DFT results

At the HISS level, BaSrCuSb<sub>2</sub> [Cmc2<sub>1</sub>] shows a volume of 33.2 Å³ per atom.
At the rMS-RPBEl level, Sr<sub>3</sub>Ag<sub>2</sub>Sn<sub>2</sub>P<sub>4</sub> [P-3m1] (remark: doubtful: it includes the strain energy of another functional's geometry) shows a formation energy of -0.45 eV per atom.
According to DFT (PBEsol), Fe3CoMn2 [P4/mmm] (at 10 GPa) (remark: doubtful) has a spin polarisation near the Fermi level of -10.06 % and a largest spin moment on one atom of 1.383 μB.
According to DFT (PBEsol), Ba<sub>2</sub>TiPtO<sub>6</sub> [Fm-3m] (remark: doubtful) has a mean electron effective mass of 0.40 electron masses.
At the SevenNet-l3i5 (machine-learned potential) level, Föppl-structure LiO shows a volume of 8.4 Å³ per atom. In experiments on it, the volume is 8.47 Å³/atom (diffraction).
At the DFT-LDA level, VMoNbS6 [Cm] (remark: doubtful: it includes the strain energy of another functional's geometry) shows a formation energy of -1.13 eV per atom.
At the PET-MAD-S 1.6 (machine-learned potential) level, Zr6PtSi2 [P-62m] shows a bulk modulus of 114 GPa.
At the DFT (PBEsol) level, HfAg<sub>5</sub> [P4/mmm] shows a density of states within about 0.2 eV of the Fermi level of 0.500 states/eV per atom, a shear modulus (Hill average) of 30.01 GPa, a Young's modulus (Hill average) of 82.98 GPa, an elastic constant C11 of 142.3 GPa, an elastic constant C12 of 99.06 GPa and an elastic constant C13 of 107.6 GPa.